Computed values

crystal; symmetry; system; functional; remark; result; measured
tetragonal BiClO; P4/nmm; -; rev-vdW-DF2; -; calculated band gap 2.6 eV; band gap = 3.19 eV
spinel CdCr2Se4; Fd-3m; on the r2SCAN structure; hybrid DFT (HSE06); -; calculated band gap 1.3 eV; band gap = 1.16 eV (20 K)
AlC3Nb4 MAX phase; -; -; revTPSS; -; "lattice constant a 3.131 Å; lattice constant c 24.235 Å"; a = 3.12, c = 24.12 Å (MAX phase)
red bronze KMo3O9; C2/m; -; r2SCANh; -; calculated band gap 1.1 eV; -
argyrodite Ag8GeS6; -; -; HSEsol; -; calculated band gap 1.5 eV; band gap = 1.39 eV (single crystal, photocurrent quantum yield spectra)
L12 CrPt3; Pm-3m; -; hybrid DFT (HSE06); in its own antiferromagnetic order; magnetic moment 0.0 μB per atom; net moment = 0.63 μB/atom (from the magnetisation, on an annealed alloy)
AlCTi2 MAX phase; P63/mmc; -; r2SCAN+D3; -; bulk modulus 152 GPa; bulk modulus = 139.6 GPa (polycrystal, 298 K, resonant ultrasound spectroscopy)
BaS2Sn; P21/c; -; vdW-DF2; it relaxed far from the starting structure; formation energy -1.5 eV per atom; -
perovskite O3ScTb; -; at the r²SCAN equilibrium geometry; G₀W₀@PBE; 4f levels left out; calculated least direct gap 6.98 eV; O3ScTb (Pnma): band gap = 5.61 eV (film, ellipsometry)
Fe12O19Pb; P63/mmc; -; r2SCANh; -; "lattice constant a 5.869 Å; lattice constant c 22.972 Å"; a = 5.88, c = 23.02 Å (β, hexagonal)
rock-salt CrN; Fm-3m; -; r2SCAN+D3; -; "isotropic shear modulus 198 GPa; isotropic Young's modulus 478 GPa; isotropic Poisson's ratio 0.209; elastic constant C11 630 GPa; elastic constant C12 95.9 GPa; elastic constant C13 95.9 GPa"; "Young's modulus = 400 GPa (298 K); CrN (Fm-3m): Poisson's ratio = 0.22 (film), C11 = 540 GPa (film, X-ray diffraction strain analysis of a polycrystalline coating)"
monoclinic GaSe2Tl; -; -; DFT (PBEsol); -; formation energy -0.5 eV per atom; -
Li3BO3; P21/c; -; revPBE; -; "lattice constant a 3.362 Å; lattice constant b 9.301 Å; lattice constant c 8.478 Å; cell angle β 101.79 degrees"; -
TlCl; Pm-3m; -; optB88-vdW; -; TO phonon at Γ 56.5 cm⁻¹; zone-centre TO phonon = 63 cm⁻¹ (infrared reflectivity oscillator fit)
TiOBr; Pmmn; -; optB88-vdW; -; volume 18 Å³ per atom; volume = 18.77 Å³/atom (diffraction)
RbSb; P212121; -; revPBE+D3; -; "lattice constant a 7.203 Å; lattice constant b 7.232 Å; lattice constant c 12.792 Å"; a = 7.197, b = 7.315, c = 12.815 Å (diffraction, on the paper's own axes)
As2Mn2Sr; P-3m1; -; PBE+U; -; volume 25 Å³ per atom; -
ClNa; -; -; HSEsol; -; calculated least direct gap 6.45 eV; band gap = 9.0 eV
B12H10O24Zn; P21/c; -; vdW-DF2; -; "lattice constant a 11.801 Å; lattice constant b 8.672 Å; lattice constant c 8.862 Å; cell angle β 102.53 degrees"; -
bixbyite In2O3; -; -; BEEF-vdW; -; bulk modulus 138 GPa; bulk modulus = 184 GPa (powder, synchrotron XRD in diamond anvil cell at room temperature)
KAg2PS4; I-42m; -; BLYP; -; "lattice constant a 6.695 Å; lattice constant c 9.078 Å"; a = 6.647, c = 8.169 Å (diffraction)
Nowotny–Juza LiPZn; -; at the r²SCAN equilibrium geometry; r2SCANh; -; calculated least direct gap 2.71 eV; -
orthorhombic Co2Si; -; -; HSE06+D3; -; spin moment of Co 1.56 μB; -
LiNiPO4; Pnma; -; r2SCAN0; -; calculated band gap 7.5 eV; optical gap = 5.1 eV (powder, main absorption edge in diffuse reflectance)